Calculated properties

Within PBE, cubic perovskite CaHfO3 (space group Pm-3m) is found to have a volume of 14.0 Å³ per atom. Mg4TiSnO8 (space group P2/m) was studied in r2SCAN, where its energy of formation equals -2.83 eV per atom. Within PBE+U, Mn4PbCr3O12 (space group Im-3) is found to have a net moment of 1.20 μB per atom. Within LDA, BaSrHf2O6 (space group P4/mmm) (at 12 GPa) is found to have a volume of 13.0 Å³ per atom. Within SevenNet-0+D3(BJ) (machine-learned potential), BiSbS2I2 (space group Pmn21) (uniaxial [100] strain of +1%) (remark: without LO-TO splitting) is found to have a top optical phonon of 281 cm⁻¹. CSi3 (space group Fmm2) was studied in GFN1-xTB (tight binding), where its shear modulus (Hill average) equals 55.54 GPa and its Young's modulus (Hill average) equals 144.8 GPa. Within WC, ordered MgS0.5Se0.5 (space group P4/mmm) (uniaxial [110] strain of -0.75%) is found to have a calculated smallest direct gap of 2.273 eV. Within PBEsol, NaSnS2 (space group Fd-3m) is found to have a volume of 21.5 Å³ per atom. Hf3Si3N8 (space group R-3m) was studied in PET-OMat-S (machine-learned potential), where its elastic constant C44 equals 122.7 GPa, its Poisson's ratio (Hill average) equals 0.256, its longitudinal speed of sound in a polycrystal equals 7.196 km/s, its transverse speed of sound in a polycrystal equals 4.120 km/s and its elastic Debye temperature equals 613.3 K. Within LAK, ordered Cd0.5Zn0.5Se (space group R3m) is found to have a calculated band gap of 1.41 eV. When Cd0.5Zn0.5Se (alloy, F-43m) is measured, the band gap is 2.1 eV (experimental value quoted from Adachi's 2009 compilation). ordered In0.5Al0.5P (space group P-4m2) was studied in rSCAN, where its calculated band gap equals 1.91 eV. Measurements on In0.5Al0.5P (alloy, F-43m) find a smallest direct gap of 2.61 eV (film, 6e+17 carriers per cm³, p-type cladding layer in laser structure, photoreflectance). ordered W0.5Mo0.5Te2 (space group P-6m2) (at p = 1.5 GPa) was studied in LDA, where its calculated band gap equals 0.58 eV. HfSnTe4 (space group P2/m) was studied in rev-vdW-DF2, where its mean distance from the Hf site to its 6 nearest neighbours equals 2.884 Å. Within CHGNet 0.3.0 (machine-learned potential), cubic perovskite caesium calcium bromide is found to have a volume of 38.6 Å³ per atom. Within PBE, Pb2HfSnO6 (space group P4/mmm) (at p = 2.5 GPa) is found to have a volume of 14.0 Å³ per atom. L12 Pt3Fe (space group Pm-3m) was studied in EAM (force field) (remark: not the ground state), where its shear modulus (Hill average) equals 78.42 GPa, its Young's modulus (Hill average) equals 214.9 GPa, its elastic constant C11 equals 346.4 GPa, its elastic constant C12 equals 239.4 GPa, its elastic constant C44 equals 101.3 GPa and its Poisson's ratio (Hill average) equals 0.370. Sr2TiNbO6 (space group P4/mmm) (+1% biaxial strain in the (001) plane) was studied in PBEsol, where its density of states within about 0.2 eV of the Fermi level equals 0.200 states/eV per atom, its energy relative to the unstrained cell equals 2.898 meV/atom and its mean in-plane stress, positive in tension equals 3.893 GPa. molybdenum (space group Fm-3m) was studied in PBE, where its density equals 9.966 g/cm³, its mean distance to the nearest neighbour equals 2.828 Å, its lattice constant a equals 3.999 Å and its mean distance from the Mo site to its 12 nearest neighbours equals 2.828 Å. In experiments on Mo (Im-3m), the density is 10220 kg/m³, or 10.22 g/cm³ (>99% pure). Within PBE+D3(BJ), Mo3ReS5Se3 (space group Pm) is found to have a shortest distance from Re to its first shell of neighbours of 2.366 Å and a longest distance from Re to its first shell of neighbours of 2.508 Å. Cd5Hg3Te8 (space group Pm) (-3% biaxial strain in the (010) plane) was studied in PET-OMAD-S (machine-learned potential), where its energy relative to the unstrained cell equals 9.828 meV/atom and its mean in-plane stress, positive in tension equals -1.415 GPa. Within PBE, Ta4NbC5 (space group I4/mmm) (at 8 GPa) is found to have a change in volume of -2.365 %. Within MACE-MPA-0 (machine-learned potential), BaCdSn2O6 (space group R3) is found to have a shear modulus (Hill average) of 36.75 GPa, a Young's modulus (Hill average) of 97.78 GPa, an elastic constant C11 of 196.5 GPa, an elastic constant C12 of 91.68 GPa, an elastic constant C13 of 50.33 GPa and an elastic constant C33 of 125.2 GPa. ZrNb2N3 (space group C2/m) was studied in PBE, where its density of states within about 0.4 eV of the Fermi level equals 0.416 states/eV per atom. TeMoO6 (space group P4/mbm) (at p = 15 GPa) was studied in LDA (remark: doubtful), where its mean electron mass equals 0.16 electron masses.